Mo2Co2PtNi (P4/mmm, No. 123) | HSE06 | near-Fermi-level density of states (DOS, window half-width ≈ 0.2 eV): 0.520 states/eV per atom
Sr2ScO3Cl (P4/nmm, No. 129) | SevenNet-l3i5+D3(BJ) (machine-learned potential) (remark: without LO-TO splitting) | highest optical phonon frequency at Γ: 652 cm^-1
SrMnCuP2 (I-4m2, No. 119) | PET-OMat-S (machine-learned potential) (remark: not the ground state) | min. optical phonon freq. at Γ (imag. as negative): 99.78 cm^-1
Pt4AlGa3Ge4 (P-43m, No. 215), +1% axial strain in the [001] direction | GGA-PBEsol | V/N: 18 Å3/atom
K3HF2 (Immm, No. 71) | r²SCAN | harmonic mean of the directional hole effective masses: 2.481 m_e
Hf2Al (P63/mmc, No. 194), constrained to the Nb2Al lattice | AM05 | calculated E_g: 0.0 eV
W4SiC2P (P-6m2, No. 187) | GGA-PBEsol | near-Fermi-level density of states (DOS, window half-width ≈ 0.2 eV): 0.543 states/eV per atom | G_H: 87.71 GPa | polycrystalline Young's modulus (Hill): 236.0 GPa | elastic stiffness coefficient c11: 349.4 GPa | elastic stiffness coefficient c12: 138.1 GPa | elastic stiffness coefficient c13: 251.2 GPa
2H-TaS2 (P63/mmc), -3% biaxial strain in the (0001) plane | LDA | near-Fermi-level density of states (DOS, window half-width ≈ 0.2 eV): 0.721 states/eV per atom | E_strain: 30.13 meV/atom | average in-plane stress (tensile positive): -9.239 GPa
HfTiSn2C4 (P3m1, No. 156), -2% (11-20) biaxial strain | PET-OMAD-S (machine-learned potential) | E_strain: 8.914 meV/atom | average in-plane stress (tensile positive): -4.527 GPa
CdAt2 (P42/nmc, No. 137) | r2SCAN+D3(BJ) | V/N: 44 Å3/atom
InVO4-III, +1.6% axial strain in the [100] direction | r²SCAN | static k value: 9
Ca2MgCo2 (Immm, No. 71), constrained to the Ca2MgRh2 lattice | r²SCAN | near-Fermi-level density of states (DOS, window half-width ≈ 0.2 eV): 0.623 states/eV per atom | spin polarization ratio near the Fermi energy: -29.57 % | largest on-site spin moment: 1.665 μB
KNaLiVSe4 (I-4, No. 82) | r²SCAN | maximum zone-centre vibrational frequency of the computational cell: 368.3 cm^-1
KRbCrH5 (Pmmm, No. 47) | PBEsol+DMFT (remark: not the ground state) | largest paramagnetic-state d-shell local moment at long times: 3.339 μB | max. instantaneous d moment: 3.513 μB
3R-NbS2 | rVV10 (remark: without LO-TO splitting) | highest optical phonon frequency at Γ: 371 cm^-1; vs expt.: highest zone-centre phonon = 450 cm⁻¹ (3-layer polytype, Raman spectroscopy)
Y4AsBiSb2 (Cmmm, No. 65) | GGA-PBEsol (remark: without LO-TO splitting) | highest optical phonon frequency at Γ: 188 cm^-1